Relaxed structures from a DFT study of Re on Al's site in AlF3 (R-3c)

They can include metastable forms and reference structures, such as a clean host or a free molecule. Learned potentials proposed many of the starting structures, and made any amorphous part.

A periodic cell (Al15F48Re, charge +3, net moment 1 μB), relaxed in DD-RSH-CAM with forces of up to 0.46 eV/Å left:
64
Lattice="-4.884 -8.4593 0 -9.768 0 0 -4.884 -2.8198 -8.323" pbc="T T T"
Re -9.765 -11.277 -8.32
F -11.025 -8.079 -7.379
F -7.026 -5.518 -7.382
F -11.24 -3.331 -7.378
F -9.195 -9.966 -7.292
F -14.477 -9.888 -7.282
F -15.972 -7.892 -7.286
F -13.496 -7.596 -7.283
F -13.756 -3.971 -7.262
F -6.343 -3.003 -7.276
F -8.66 -7.5 -7.184
F -11.921 -5.678 -7.186
F -8.718 -3.754 -7.189
Al -14.65 -8.459 -6.242
Al -9.814 -8.272 -6.11
Al -12.044 -4.28 -6.124
Al -7.447 -4.343 -6.127
F -10.866 -9.435 -5.318
F -5.928 -4.696 -5.313
F -12.507 -2.782 -5.315
F -15.8 -9.326 -5.203
F -13.325 -9.02 -5.2
F -14.827 -7.031 -5.204
F -10.316 -6.949 -5.179
F -8.366 -5.438 -5.196
F -10.65 -4.517 -5.172
F -8.493 -8.856 -5.115
F -13.191 -5.138 -5.11
F -7.62 -2.923 -5.107
Al -14.649 -5.639 -4.163
Al -9.766 -5.64 -4.163
Al -12.208 -1.41 -4.163
Al -7.324 -1.41 -4.163
F -11.913 -8.357 -3.218
F -8.881 -6.763 -3.155
F -6.34 -6.141 -3.215
F -11.038 -2.422 -3.21
F -11.165 -5.842 -3.13
F -9.215 -4.332 -3.148
F -4.705 -4.248 -3.121
F -6.207 -2.259 -3.124
F -3.731 -1.953 -3.122
F -7.024 -8.497 -3.01
F -13.604 -6.584 -3.013
F -8.666 -1.844 -3.007
Al -7.488 -6.999 -2.201
Al -12.084 -6.936 -2.198
Al -9.717 -3.01 -2.218
Al -4.882 -2.82 -2.084
F -10.813 -7.525 -1.137
F -5.775 -7.307 -1.062
F -7.611 -5.601 -1.14
F -10.872 -3.778 -1.141
F -13.187 -8.277 -1.049
F -6.037 -3.683 -1.043
F -3.559 -3.387 -1.04
F -5.055 -1.391 -1.043
F -10.339 -1.313 -1.034
F -8.291 -7.949 -0.948
F -12.505 -5.761 -0.945
F -8.508 -3.199 -0.947
Al -12.208 -4.23 -0.001
Al -7.324 -4.23 -0.001
Al -4.882 0 -0.001

A periodic cell (Al15F48Re, charge +2, net moment 2 μB), relaxed in DD-RSH-CAM with forces of up to 0.11 eV/Å left:
64
Lattice="-4.884 -8.4593 0 -9.768 0 0 -4.884 -2.8198 -8.323" pbc="T T T"
F -11.057 -8.061 -7.36
F -7.026 -5.548 -7.359
F -11.217 -3.314 -7.362
F -14.449 -9.884 -7.282
F -15.985 -7.921 -7.282
F -13.518 -7.573 -7.284
F -9.281 -9.883 -7.217
F -8.661 -7.485 -7.208
F -11.915 -5.676 -7.207
F -13.681 -3.94 -7.216
F -8.721 -3.761 -7.207
F -6.335 -3.102 -7.221
Al -14.65 -8.459 -6.243
Al -9.787 -8.342 -6.157
Al -12.097 -4.269 -6.157
Al -7.414 -4.307 -6.157
F -10.865 -9.435 -5.284
F -5.928 -4.694 -5.286
F -12.503 -2.789 -5.284
F -15.779 -9.347 -5.203
F -13.314 -8.995 -5.206
F -14.853 -7.036 -5.205
F -10.219 -6.99 -5.189
F -8.368 -5.357 -5.187
F -10.709 -4.571 -5.189
F -8.463 -8.861 -5.118
F -13.206 -5.156 -5.115
F -7.625 -2.9 -5.118
Al -14.65 -5.64 -4.162
Al -9.766 -5.639 -4.163
Al -12.208 -1.41 -4.163
Al -7.324 -1.41 -4.163
F -11.906 -8.379 -3.208
F -6.326 -6.123 -3.211
F -11.069 -2.418 -3.208
F -8.823 -6.708 -3.137
F -11.164 -5.922 -3.139
F -9.313 -4.288 -3.136
F -4.679 -4.243 -3.12
F -6.217 -2.284 -3.12
F -3.752 -1.932 -3.122
F -7.029 -8.491 -3.041
F -13.604 -6.585 -3.04
F -8.666 -1.844 -3.041
Al -12.117 -6.972 -2.169
Al -7.435 -7.009 -2.168
Al -9.745 -2.936 -2.168
Al -4.881 -2.82 -2.082
F -13.196 -8.179 -1.105
F -10.81 -7.519 -1.119
F -5.851 -7.34 -1.11
F -7.617 -5.604 -1.119
F -10.87 -3.794 -1.117
F -10.251 -1.395 -1.108
F -8.314 -7.966 -0.964
F -12.505 -5.731 -0.966
F -6.014 -3.706 -1.042
F -3.546 -3.357 -1.044
F -8.475 -3.218 -0.965
F -5.083 -1.395 -1.043
Al -12.208 -4.23 -0.001
Al -7.324 -4.23 -0.001
Re -9.766 -0.001 -0.002
Al -4.882 0 -0.001

A periodic cell (Al15F48Re, charge +1, net moment 3 μB), relaxed in DD-RSH-CAM with forces of up to 0.20 eV/Å left:
64
Lattice="-4.884 -8.4593 0 -9.768 0 0 -4.884 -2.8198 -8.323" pbc="T T T"
F -14.418 -9.879 -7.281
F -11.082 -8.053 -7.344
F -15.996 -7.952 -7.28
F -13.539 -7.548 -7.282
F -7.021 -5.574 -7.343
F -11.2 -3.295 -7.348
F -9.291 -9.81 -7.191
F -8.667 -7.447 -7.215
F -11.88 -5.688 -7.215
F -13.614 -3.968 -7.193
F -8.752 -3.785 -7.214
F -6.394 -3.145 -7.193
Al -14.649 -8.46 -6.242
Al -9.77 -8.38 -6.183
Al -12.137 -4.266 -6.183
Al -7.391 -4.272 -6.183
F -10.862 -9.439 -5.265
F -5.927 -4.689 -5.265
F -12.508 -2.79 -5.266
F -15.761 -9.368 -5.203
F -13.306 -8.97 -5.207
F -14.878 -7.041 -5.205
F -10.17 -7.013 -5.191
F -8.373 -5.301 -5.188
F -10.753 -4.601 -5.19
F -8.435 -8.849 -5.115
F -13.209 -5.184 -5.112
F -7.65 -2.883 -5.115
Al -14.65 -5.64 -4.163
Al -9.766 -5.64 -4.163
Al -12.208 -1.41 -4.163
Al -7.324 -1.41 -4.163
F -11.882 -8.397 -3.21
F -6.323 -6.095 -3.213
F -11.096 -2.431 -3.21
F -7.023 -8.489 -3.06
F -8.778 -6.678 -3.136
F -13.604 -6.59 -3.06
F -11.158 -5.978 -3.138
F -9.361 -4.267 -3.135
F -4.654 -4.238 -3.12
F -6.226 -2.309 -3.119
F -3.771 -1.911 -3.122
F -8.669 -1.84 -3.06
Al -12.14 -7.007 -2.143
Al -7.395 -7.013 -2.142
Al -9.762 -2.9 -2.143
Al -4.882 -2.82 -2.083
F -13.138 -8.135 -1.132
F -10.78 -7.495 -1.112
F -5.917 -7.311 -1.133
F -7.652 -5.591 -1.111
F -10.864 -3.832 -1.111
F -10.24 -1.47 -1.134
F -8.332 -7.984 -0.977
F -12.51 -5.706 -0.982
F -5.993 -3.731 -1.043
F -3.535 -3.327 -1.046
F -8.449 -3.226 -0.981
F -5.114 -1.4 -1.045
Re -4.883 -8.459 -0.001
Al -12.208 -4.23 -0.001
Al -7.324 -4.23 -0.001
Al -4.882 0 -0.001

A periodic cell (Al15F48Re, net moment 2 μB), relaxed in DD-RSH-CAM with forces of up to 0.51 eV/Å left:
64
Lattice="-4.884 -8.4593 0 -9.768 0 0 -4.884 -2.8198 -8.323" pbc="T T T"
F -14.404 -9.879 -7.275
F -16.002 -7.963 -7.275
F -11.089 -8.05 -7.343
F -13.545 -7.537 -7.279
F -7.021 -5.582 -7.342
F -11.196 -3.286 -7.345
F -9.25 -9.784 -7.151
F -8.671 -7.423 -7.218
F -11.859 -5.699 -7.216
F -8.786 -3.807 -7.211
F -13.609 -4.002 -7.132
F -6.467 -3.111 -7.144
Al -14.649 -8.46 -6.243
Al -9.76 -8.41 -6.2
Al -12.165 -4.262 -6.198
Al -7.374 -4.246 -6.2
F -10.862 -9.446 -5.256
F -5.925 -4.69 -5.255
F -15.756 -9.374 -5.21
F -13.304 -8.963 -5.213
F -14.885 -7.044 -5.211
F -10.149 -7.023 -5.197
F -8.375 -5.283 -5.194
F -10.768 -4.614 -5.197
F -12.504 -2.789 -5.249
F -8.427 -8.83 -5.091
F -13.192 -5.205 -5.083
F -7.681 -2.89 -5.076
Al -14.65 -5.64 -4.162
Al -9.765 -5.639 -4.162
Al -12.207 -1.41 -4.162
Al -7.324 -1.41 -4.162
F -11.85 -8.389 -3.249
F -6.34 -6.073 -3.242
F -11.105 -2.451 -3.235
F -7.028 -8.489 -3.077
F -8.763 -6.665 -3.127
F -13.606 -6.589 -3.071
F -11.156 -5.996 -3.131
F -9.382 -4.255 -3.127
F -4.647 -4.235 -3.115
F -6.228 -2.316 -3.113
F -3.776 -1.906 -3.117
F -8.67 -1.834 -3.069
Al -12.157 -7.033 -2.125
Al -7.366 -7.018 -2.126
Al -9.772 -2.868 -2.124
Al -4.883 -2.819 -2.082
F -13.064 -8.167 -1.181
F -5.923 -7.275 -1.192
F -10.282 -1.496 -1.173
F -10.745 -7.472 -1.114
F -7.673 -5.581 -1.109
F -10.86 -3.858 -1.107
F -3.53 -3.316 -1.05
F -8.336 -7.993 -0.98
F -12.511 -5.698 -0.982
F -5.986 -3.742 -1.046
F -8.443 -3.229 -0.982
F -5.128 -1.401 -1.05
Re -14.653 -8.462 -0.012
Al -12.208 -4.23 -0.001
Al -7.324 -4.23 -0.001
Al -4.882 0 -0.001

A periodic cell (Al15F48Re, charge -1, net moment 1 μB), relaxed in DD-RSH-CAM with forces of up to 0.44 eV/Å left:
64
Lattice="-4.884 -8.4593 0 -9.768 0 0 -4.884 -2.8198 -8.323" pbc="T T T"
F -11.091 -8.061 -7.354
F -7.008 -5.587 -7.354
F -11.194 -3.29 -7.358
F -14.4 -9.887 -7.269
F -16.005 -7.971 -7.27
F -13.544 -7.538 -7.275
F -8.673 -7.372 -7.216
F -11.81 -5.728 -7.213
F -8.815 -3.835 -7.213
F -9.147 -9.718 -7.133
F -13.602 -4.138 -7.13
F -6.543 -3.078 -7.134
Al -14.648 -8.464 -6.25
Al -9.744 -8.427 -6.223
Al -12.183 -4.269 -6.222
Al -7.364 -4.237 -6.221
F -10.859 -9.457 -5.264
F -5.913 -4.688 -5.265
F -12.514 -2.786 -5.267
F -15.755 -9.371 -5.215
F -13.305 -8.969 -5.219
F -14.879 -7.047 -5.221
F -10.149 -7.031 -5.206
F -8.369 -5.287 -5.205
F -10.77 -4.616 -5.207
F -8.427 -8.802 -5.049
F -13.166 -5.219 -5.046
F -7.697 -2.908 -5.048
Al -14.648 -5.644 -4.167
Al -9.764 -5.645 -4.167
Al -12.205 -1.415 -4.167
Al -7.322 -1.415 -4.168
F -11.83 -8.381 -3.287
F -6.362 -6.068 -3.29
F -11.101 -2.487 -3.286
F -7.013 -8.502 -3.068
F -8.758 -6.673 -3.128
F -13.613 -6.601 -3.071
F -11.158 -6.002 -3.13
F -9.378 -4.258 -3.129
F -4.649 -4.241 -3.114
F -6.223 -2.32 -3.116
F -3.773 -1.917 -3.12
F -8.668 -1.832 -3.071
Al -12.164 -7.052 -2.113
Al -7.344 -7.019 -2.113
Al -9.783 -2.861 -2.113
Al -4.88 -2.825 -2.085
F -12.983 -8.213 -1.201
F -5.926 -7.149 -1.205
F -10.377 -1.57 -1.201
F -10.712 -7.454 -1.121
F -7.719 -5.56 -1.123
F -10.854 -3.917 -1.119
F -5.984 -3.75 -1.06
F -3.522 -3.317 -1.065
F -5.128 -1.401 -1.066
F -8.333 -7.999 -0.977
F -12.518 -5.702 -0.981
F -8.436 -3.228 -0.98
Re -4.885 -8.453 -0.012
Al -12.206 -4.234 -0.006
Al -7.322 -4.235 -0.006
Al -4.879 -0.005 -0.006

A periodic cell (Al15F48Re, charge -2, net moment 4 μB), relaxed in DD-RSH-CAM:
64
Lattice="-4.884 -8.4593 0 -9.768 0 0 -4.884 -2.8198 -8.323" pbc="T T T"
Al -12.236 -7.093 -8.311
Al -7.358 -7.088 -8.315
Al -9.801 -2.865 -8.319
F -14.387 -9.905 -7.275
F -16.027 -8.009 -7.263
F -13.602 -7.54 -7.256
F -7.073 -5.657 -7.305
F -11.182 -3.289 -7.311
F -11.191 -8.038 -7.222
F -8.689 -7.487 -7.229
F -11.873 -5.73 -7.243
F -13.614 -4.007 -7.21
F -8.805 -3.846 -7.229
F -6.451 -3.193 -7.162
F -9.342 -9.894 -7.06
Al -12.283 -4.279 -6.276
Al -14.678 -8.5 -6.24
Al -9.781 -8.51 -6.236
Al -7.344 -4.239 -6.237
F -15.774 -9.459 -5.242
F -10.899 -9.468 -5.208
F -13.337 -8.981 -5.194
F -14.936 -7.104 -5.19
F -10.082 -7.074 -5.19
F -8.396 -5.242 -5.199
F -10.839 -4.691 -5.227
F -5.957 -4.733 -5.221
F -12.524 -2.863 -5.197
F -8.454 -8.897 -5.112
F -13.248 -5.26 -5.105
F -7.715 -2.897 -5.075
Al -9.765 -5.649 -4.173
Al -2.491 -1.464 -4.187
Al -7.345 -1.438 -4.154
Al -14.669 -5.68 -4.149
F -11.83 -8.429 -3.256
F -7.132 -8.512 -3.22
F -11.14 -6.058 -3.153
F -6.336 -6.098 -3.237
F -11.14 -2.413 -3.184
F -13.556 -6.635 -3.124
F -8.726 -6.609 -3.1
F -4.648 -4.263 -3.115
F -9.477 -4.219 -3.129
F -6.267 -2.376 -3.113
F -3.825 -1.949 -3.102
F -8.695 -1.83 -3.055
Al -12.134 -7.077 -2.111
Al -7.309 -7.122 -2.059
Al -4.925 -2.87 -2.068
Al -9.807 -2.815 -2.055
F -12.952 -8.196 -1.158
F -10.717 -7.471 -1.105
F -10.887 -3.813 -1.057
F -6.058 -3.733 -1.051
F -10.262 -1.469 -1.085
F -8.468 -8.102 -1.049
F -12.369 -5.683 -1.034
F -7.718 -5.633 -1.041
F -8.468 -3.285 -0.993
F -3.571 -3.345 -1.035
F -5.21 -1.455 -1.041
F -5.017 -5.999 -0.892
Re -5.337 -7.879 -0.723

A periodic cell (Al15F48Re, charge -4), relaxed in DD-RSH-CAM with forces of up to 0.10 eV/Å left:
64
Lattice="-4.884 -8.4593 0 -9.768 0 0 -4.884 -2.8198 -8.323" pbc="T T T"
Al -14.693 -11.252 -8.289
Al -7.348 -7.051 -8.281
Al -12.175 -7.041 -8.249
Re -19.256 -11.062 -7.968
F -11.154 -3.268 -7.474
F -11.037 -7.992 -7.354
F -17.717 -9.785 -7.317
F -15.941 -7.909 -7.284
F -8.694 -7.552 -7.289
F -12.032 -5.624 -7.254
F -14.398 -9.873 -7.211
F -13.452 -7.71 -7.235
F -7.189 -5.643 -7.239
F -8.763 -3.778 -7.222
F -6.451 -3.23 -7.248
F -14.46 -5.573 -7.105
Al -13.302 -4.35 -6.728
Al -9.523 -9.08 -6.584
Al -14.66 -8.444 -6.213
Al -7.366 -4.208 -6.207
F -10.891 -9.422 -5.242
F -15.776 -9.329 -5.196
F -13.35 -8.924 -5.122
F -8.499 -8.912 -5.111
F -14.925 -7.059 -5.134
F -10.084 -6.945 -5.088
F -8.281 -5.184 -5.085
F -13.301 -5.124 -5.067
F -5.966 -4.605 -5.146
F -10.634 -4.467 -5.104
F -7.674 -2.808 -5.12
F -12.549 -2.807 -5.015
Al -12.172 -9.822 -4.165
Al -9.795 -5.558 -4.191
Al -2.47 -1.423 -4.171
Al -4.903 -5.609 -4.142
F -11.811 -8.358 -3.232
F -6.339 -6.027 -3.222
F -7.124 -8.421 -3.145
F -13.592 -6.556 -3.096
F -11.172 -5.933 -3.091
F -11.064 -2.278 -3.122
F -6.21 -2.318 -3.119
F -8.749 -6.536 -3.025
F -9.412 -4.177 -3.004
F -4.651 -4.222 -3.036
F -8.598 -1.809 -3.041
F -3.774 -1.85 -3.012
Al -12.134 -6.988 -2.114
Al -7.352 -7.003 -2.083
Al -9.76 -2.754 -2.013
Al -4.878 -2.781 -2.049
F -13.049 -8.08 -1.223
F -5.938 -7.325 -1.25
F -10.697 -7.372 -1.132
F -12.485 -5.58 -1.078
F -7.613 -5.554 -1.073
F -10.144 -1.397 -1.07
F -5.118 -1.342 -1.098
F -10.906 -3.742 -1.038
F -5.981 -3.672 -1.018
F -8.397 -3.278 -0.998
F -3.554 -3.273 -0.997
F -8.364 -7.956 -0.946

A periodic cell (Al15F48Re, charge -2), relaxed in DD-RSH-CAM with forces of up to 0.26 eV/Å left:
64
Lattice="-4.884 -8.4593 0 -9.768 0 0 -4.884 -2.8198 -8.323" pbc="T T T"
F -7.037 -5.605 -7.351
F -11.213 -3.303 -7.376
F -14.447 -9.905 -7.261
F -16.045 -7.994 -7.272
F -13.6 -7.577 -7.307
F -11.967 -5.707 -7.271
F -8.81 -3.818 -7.25
F -11.152 -8.009 -7.24
F -8.695 -7.402 -7.222
F -13.679 -3.961 -7.228
F -9.267 -9.755 -7.09
F -6.457 -3.14 -7.07
Al -14.684 -8.483 -6.252
Al -12.293 -4.239 -6.279
Al -9.777 -8.424 -6.193
Al -7.403 -4.241 -6.225
F -14.922 -7.058 -5.255
F -8.471 -5.256 -5.286
F -12.526 -2.77 -5.261
F -10.882 -9.478 -5.232
F -15.774 -9.385 -5.202
F -13.328 -8.962 -5.218
F -10.205 -7.04 -5.216
F -6.051 -4.752 -5.164
F -10.887 -4.669 -5.247
F -8.446 -8.807 -5.059
F -13.323 -5.158 -5.134
F -7.745 -2.889 -5.07
Al -9.79 -5.66 -4.169
Al -7.348 -1.42 -4.162
Al -7.358 -9.858 -4.139
Al -4.94 -5.688 -4.142
F -11.815 -8.405 -3.28
F -13.543 -6.614 -3.206
F -8.817 -6.604 -3.191
F -6.266 -6.268 -3.161
F -9.458 -4.195 -3.212
F -11.149 -2.456 -3.219
F -11.207 -5.968 -3.144
F -4.697 -4.275 -3.096
F -6.275 -2.362 -3.11
F -3.834 -1.954 -3.14
F -8.694 -1.819 -3.071
F -7.042 -8.554 -3.041
Al -12.172 -7.033 -2.151
Al -9.799 -2.873 -2.117
Al -4.919 -2.851 -2.082
Al -6.798 -7.26 -1.682
F -13.102 -8.149 -1.304
F -10.782 -7.479 -1.117
F -10.879 -3.899 -1.108
F -8.439 -3.379 -1.068
F -3.547 -3.319 -1.064
F -10.238 -1.602 -1.094
F -5.174 -1.423 -1.077
F -8.398 -8.025 -0.983
F -5.185 -6.318 -1.021
F -12.482 -5.688 -1.007
F -7.566 -5.726 -1.006
F -6.003 -3.737 -1.022
Re -5.092 -8.204 -0.221
Al -9.782 -8.467 -0.04
Al -7.335 -4.3 -0.011
Al -2.468 -4.247 -0.011

A periodic cell (Al15F48Re, charge -2, net moment 2 μB), relaxed in DD-RSH-CAM:
64
Lattice="-4.884 -8.4593 0 -9.768 0 0 -4.884 -2.8198 -8.323" pbc="T T T"
Al -12.196 -7.123 -8.301
F -7.054 -5.616 -7.352
F -14.41 -9.902 -7.298
F -16.031 -8.004 -7.281
F -13.59 -7.551 -7.265
F -11.878 -5.717 -7.268
F -11.189 -3.285 -7.291
F -6.608 -3.097 -7.308
F -11.17 -8.018 -7.154
F -8.673 -7.444 -7.211
F -13.593 -3.957 -7.225
F -8.851 -3.862 -7.246
F -9.169 -9.887 -6.947
Al -14.683 -8.495 -6.253
Al -12.27 -4.271 -6.271
Al -7.384 -4.219 -6.284
Al -9.731 -8.501 -6.206
F -5.972 -4.682 -5.287
F -15.767 -9.454 -5.244
F -10.879 -9.481 -5.207
F -13.34 -8.972 -5.202
F -14.961 -7.078 -5.23
F -10.065 -7.078 -5.16
F -13.281 -5.234 -5.169
F -8.388 -5.232 -5.225
F -10.843 -4.723 -5.209
F -12.503 -2.862 -5.167
F -7.703 -2.875 -5.127
F -8.429 -8.837 -5.031
Al -4.924 -5.646 -4.198
Al -2.47 -1.455 -4.164
Al -7.345 -1.428 -4.163
Al -9.719 -5.67 -4.147
F -11.839 -8.418 -3.269
F -7.065 -8.526 -3.184
F -13.532 -6.541 -3.218
F -6.279 -6.1 -3.208
F -4.657 -4.23 -3.159
F -11.122 -2.411 -3.154
F -8.646 -6.593 -3.098
F -11.092 -6.066 -3.109
F -9.45 -4.218 -3.147
F -6.276 -2.373 -3.116
F -3.818 -1.93 -3.088
F -8.686 -1.847 -3.061
Al -12.204 -7.042 -2.163
Al -4.924 -2.865 -2.079
Al -7.164 -7.194 -1.984
Al -9.783 -2.845 -2.049
F -13.284 -8.103 -1.419
F -8.548 -8.068 -1.086
F -10.907 -7.561 -1.063
F -12.429 -5.675 -1.05
F -10.875 -3.87 -1.079
F -6.016 -3.774 -1.053
F -3.561 -3.337 -1.052
F -7.64 -5.686 -1
F -8.43 -3.342 -1.015
F -10.218 -1.574 -0.979
F -5.237 -1.472 -1.038
F -5.06 -6.12 -0.688
Re -5.355 -8.02 -0.494
Al -2.475 -4.266 -0.009
Al -4.955 -0.043 -0.015

A periodic cell (Al15F48Re, charge -4, net moment 2 μB), relaxed in DD-RSH-CAM with forces of up to 0.30 eV/Å left:
64
Lattice="-4.884 -8.4593 0 -9.768 0 0 -4.884 -2.8198 -8.323" pbc="T T T"
Al -14.724 -11.262 -8.278
Al -7.351 -7.077 -8.319
Al -12.234 -6.961 -8.241
F -17.51 -9.799 -7.778
Re -9.433 -10.746 -7.674
F -11.158 -3.339 -7.42
F -13.576 -7.608 -7.294
F -8.71 -7.5 -7.324
F -7.139 -5.638 -7.282
F -6.415 -3.203 -7.29
F -14.443 -9.867 -7.214
F -16.001 -7.917 -7.235
F -11.177 -7.908 -7.227
F -12.045 -5.555 -7.249
F -8.752 -3.771 -7.234
F -14.351 -5.225 -7.079
Al -13.14 -4.093 -6.542
Al -9.72 -8.715 -6.262
Al -7.323 -4.209 -6.256
Al -14.673 -8.433 -6.217
F -13.305 -8.908 -5.195
F -9.959 -7.137 -5.188
F -14.906 -7.011 -5.195
F -10.684 -4.712 -5.165
F -7.662 -2.818 -5.157
F -10.891 -9.418 -5.083
F -15.689 -9.322 -5.1
F -8.321 -8.834 -5.066
F -8.298 -5.217 -5.143
F -5.997 -4.618 -5.12
F -12.351 -2.816 -5.125
F -13.284 -5.033 -4.983
Al -9.758 -5.668 -4.197
Al -4.907 -5.611 -4.141
Al -12.195 -1.451 -4.144
Al -7.355 -1.403 -4.129
F -11.831 -8.411 -3.241
F -6.329 -6.104 -3.223
F -13.602 -6.581 -3.145
F -8.703 -6.613 -3.07
F -11.125 -6.123 -3.147
F -11.146 -2.43 -3.118
F -8.71 -1.872 -3.144
F -3.839 -1.921 -3.131
F -7.077 -8.511 -3
F -9.447 -4.256 -3.035
F -4.712 -4.258 -2.992
F -6.298 -2.369 -3.05
Al -12.204 -7.066 -2.09
Al -7.322 -7.019 -2.024
Al -9.795 -2.797 -2.024
Al -4.899 -2.798 -2.044
F -13.175 -8.235 -1.404
F -12.499 -5.514 -1.24
F -10.752 -7.441 -1.124
F -5.945 -7.213 -1.101
F -7.645 -5.516 -1.073
F -8.376 -3.24 -1.052
F -10.186 -1.451 -1.146
F -5.102 -1.342 -1.109
F -10.842 -3.829 -0.998
F -3.516 -3.234 -1.037
F -8.396 -7.922 -0.919
F -5.954 -3.677 -0.945

A periodic cell (Al15F48Re, charge -3, net moment 1 μB), relaxed in DD-RSH-CAM with forces of up to 0.27 eV/Å left:
64
Lattice="-4.884 -8.4593 0 -9.768 0 0 -4.884 -2.8198 -8.323" pbc="T T T"
Al -12.197 -7.018 -8.257
Al -7.347 -7.035 -8.296
Al -9.825 -2.807 -8.281
Re -9.461 -11.029 -7.907
F -17.795 -9.759 -7.366
F -11.198 -3.308 -7.424
F -11.076 -8.029 -7.328
F -15.975 -7.915 -7.276
F -13.504 -7.64 -7.257
F -8.716 -7.536 -7.307
F -14.434 -9.877 -7.211
F -11.962 -5.613 -7.244
F -7.139 -5.628 -7.245
F -8.737 -3.763 -7.232
F -6.364 -3.21 -7.18
F -14.277 -5.233 -7.093
Al -12.988 -4.165 -6.578
Al -9.642 -8.925 -6.504
Al -14.665 -8.434 -6.22
Al -7.347 -4.216 -6.193
F -10.897 -9.438 -5.234
F -15.773 -9.318 -5.181
F -13.334 -8.918 -5.154
F -14.901 -7.019 -5.19
F -10.698 -4.578 -5.167
F -12.469 -2.828 -5.162
F -8.493 -8.956 -5.139
F -10.033 -7.03 -5.143
F -8.308 -5.199 -5.118
F -5.973 -4.606 -5.116
F -7.685 -2.814 -5.127
F -13.251 -5.072 -4.996
Al -12.202 -9.841 -4.156
Al -9.802 -5.608 -4.22
Al -12.235 -1.449 -4.183
Al -4.893 -5.614 -4.14
F -11.835 -8.393 -3.209
F -6.332 -6.084 -3.232
F -7.169 -8.462 -3.134
F -13.602 -6.596 -3.091
F -11.168 -5.997 -3.124
F -11.103 -2.321 -3.135
F -6.239 -2.336 -3.107
F -3.803 -1.932 -3.1
F -8.645 -1.81 -3.069
F -8.757 -6.547 -3.049
F -4.671 -4.261 -3
F -9.457 -4.189 -3.042
Al -12.146 -7.001 -2.116
Al -7.37 -7.016 -2.084
Al -9.769 -2.76 -2.02
Al -4.894 -2.802 -2.049
F -13.039 -8.077 -1.155
F -5.984 -7.36 -1.214
F -10.733 -7.398 -1.101
F -12.488 -5.572 -1.097
F -7.622 -5.555 -1.067
F -10.124 -1.391 -1.07
F -5.134 -1.352 -1.094
F -10.884 -3.749 -1.024
F -5.968 -3.694 -0.991
F -8.386 -3.264 -1.019
F -3.54 -3.245 -1.006
F -8.403 -7.954 -0.95

A periodic cell (Al15F48Re, charge -4), relaxed in HSE06:
64
Lattice="-4.884 -8.4593 0 -9.768 0 0 -4.884 -2.8198 -8.323" pbc="T T T"
Al -7.349 -7.053 -8.284
Al -9.813 -2.803 -8.273
Al -12.163 -7.042 -8.242
Re -19.244 -11.076 -7.991
F -11.164 -3.18 -7.373
F -17.707 -9.767 -7.349
F -11.088 -8.098 -7.328
F -15.965 -7.995 -7.294
F -8.744 -7.499 -7.302
F -11.932 -5.61 -7.252
F -8.787 -3.893 -7.26
F -6.497 -3.132 -7.257
F -14.248 -9.901 -7.191
F -13.475 -7.664 -7.23
F -7.098 -5.651 -7.231
F -14.422 -5.536 -7.115
Al -13.257 -4.291 -6.718
Al -9.549 -9.095 -6.599
Al -14.651 -8.461 -6.203
Al -7.358 -4.201 -6.211
F -15.718 -9.458 -5.201
F -10.843 -9.515 -5.212
F -13.291 -8.812 -5.091
F -8.454 -8.827 -5.137
F -15.049 -7.063 -5.139
F -10.206 -6.919 -5.146
F -8.242 -5.265 -5.101
F -13.226 -5.208 -5.064
F -5.921 -4.505 -5.138
F -10.581 -4.351 -5.11
F -7.79 -2.8 -5.127
F -12.674 -2.832 -5.001
Al -9.812 -5.544 -4.223
Al -2.486 -1.43 -4.177
Al -12.178 -9.831 -4.146
Al -4.89 -5.608 -4.15
F -11.689 -8.374 -3.207
F -7.01 -8.416 -3.171
F -6.38 -5.925 -3.219
F -13.634 -6.666 -3.106
F -8.8 -6.629 -3.068
F -11.217 -5.861 -3.097
F -11.141 -2.376 -3.098
F -6.291 -2.441 -3.102
F -9.324 -4.185 -2.997
F -4.523 -4.221 -3.036
F -8.674 -1.715 -3.042
F -3.861 -1.719 -3.013
Al -12.131 -6.99 -2.111
Al -7.362 -6.999 -2.096
Al -9.763 -2.752 -2
Al -4.882 -2.784 -2.047
F -12.975 -8.177 -1.215
F -5.914 -7.228 -1.248
F -10.665 -7.278 -1.087
F -12.593 -5.564 -1.11
F -7.736 -5.558 -1.071
F -10.254 -1.386 -1.053
F -5.284 -1.356 -1.08
F -8.346 -8.06 -0.987
F -10.838 -3.836 -1.026
F -5.899 -3.803 -1.008
F -8.32 -3.181 -1.012
F -3.483 -3.151 -1.002
